orthorhombic MnLi2O2 (Ibca) | r2SCAN+U | volume: 10 Å³ per atom [measured: MnLi2O2 (P-3m1): volume = 9.38 Å³/atom (diffraction)]
orthorhombic VCsO3 (Pbcm) | r2SCAN+rVV10 | formation energy per atom: -2.6 eV/atom
trigonal MoHfNa2O6 (P-31c) | r2SCAN | volume: 13 Å³ per atom
Li4TiO4 (Cmcm) | r2SCAN+rVV10 | formation energy per atom: -2.6 eV/atom
trigonal In4Sb2S9 (P-3c1) | DD-r2SCANH with spin-orbit coupling | difference between the lowest direct and fundamental band gaps (E_dir − Eg) in DD-r2SCANH: 0.08 eV
cubic HfSr2SiO6 (Fm-3m) | r2SCAN | volumetric mass density: 6.85 g/cm^3 | E_hull (compound itself excluded from the hull): 80 meV/atom | atomization energy per atom: 6.55 eV/atom
Zr8AgAl2Pb4N4 (Pm) | PBEsol | volume: 19 Å³ per atom
cubic Ir16Si31 (I-43m) | r2SCAN | volume: 15 Å³ per atom
tetragonal TaCsN2 (I-42d), (100) slab | band alignment in G0W0 (on r2SCAN's bands) (remark: a learned potential puts a cut that couldn't be used 0.18 J/m² lower) | G0W0 ionization potential of the most stable surface: 3.81 eV | G0W0 electron affinity: 0.31 eV
trigonal Cu2BiSbS4 (P3m1) | r2SCAN+D4 | magnetic moment: 0.0 μB per atom
ScTa2N (I4/mmm) | r2SCAN | magnetic moment: 0.0 μB per atom
monoclinic TbGeSe3 (P21/c), (100) slab | r2SCAN+D4 | surface energy per unit area: 0.4 J/m^2
Th2SnO5 (P-3m1) | r2SCAN | volumetric mass density: 8.79 g/cm^3 | E_hull (compound itself excluded from the hull): 68 meV/atom | atomization energy per atom: 7.10 eV/atom
tetragonal Fe2La2BaO7 (P42/mnm), (112) slab | r2SCAN+U | surface energy per unit area: 1.2 J/m^2
hexagonal Al2MgTe4 (P63mc) | rev-vdW-DF2 | magnetic moment: 0.0 μB per atom
tetragonal Ti2YCsO6 (P4/mmm) | r2SCAN+rVV10 | average surface energy of the equilibrium crystal shape: 0.70 J/m^2 | fraction of the Wulff shape covered by the predominant {hkl} family: 51 % | ECS flatness: 2.08 | elongation of the equilibrium crystal shape: 1 | particle sphericity from the Wulff construction: 0.84 | E_f of a 5 nm nanoparticle: -3.269 eV/atom
monoclinic Cu3La (P21/m) | r2SCAN+rVV10 | formation energy per atom: -0.1 eV/atom
Hf5Nb4C6 (C2/m) | r2SCAN | B0: 210 GPa
hexagonal Sn4Zr5 (P63/mcm) | r2SCAN | volume: 22 Å³ per atom
monoclinic Sc7C5 (C2/m) | r2SCAN | rigidity modulus: 47 GPa | elastic modulus: 126 GPa
tetragonal ordered CuIn0.5Al0.5Te2 (I-4) | DD-RSH-CAM with spin-orbit coupling | calculated minimum direct energy gap less the fundamental gap with the dielectric-dependent range-separated hybrid DD-RSH-CAM: 0.00 eV
cubic SnTe2 (Pa-3) | r2SCAN | B0: 32 GPa
trigonal Nb2PdBa3O9 (P-3m1) | HSE06 | calculated electronic band gap: 3.1 eV
trigonal Ga2CaSi2 (P-3m1) | r2SCAN | volumetric mass density: 3.75 g/cm^3 | E_hull (compound itself excluded from the hull): 100 meV/atom | atomization energy per atom: 3.68 eV/atom | DOS at the Fermi level: 0.15 per eV per atom
Li12Ni9Al26Si (P-3m1), (11-20) surface, no spin | r2SCAN+rVV10 | surface energy per unit area: 1.1 J/m^2
Hf3RuSi3 (Cmcm) | r2SCAN | formation energy per atom: -0.9 eV/atom
GeSb4Te4 (P-3m1) | r2SCAN+D4 | B0: 34 GPa
cubic Ni6NbSi (Pm-3m) | r2SCAN | B0: 232 GPa
tetragonal Pt4CsGe4 (I4/m) | r2SCAN | volume: 21 Å³ per atom
BaMo3(OH)S3 (P21/m) | r2SCAN | magnetic moment: 0.0 μB per atom
trigonal Ge3TeSe2 (P3m1) | r2SCAN+rVV10 | volume: 24 Å³ per atom
La2ON (I41/amd) | r2SCAN+rVV10 | B0: 137 GPa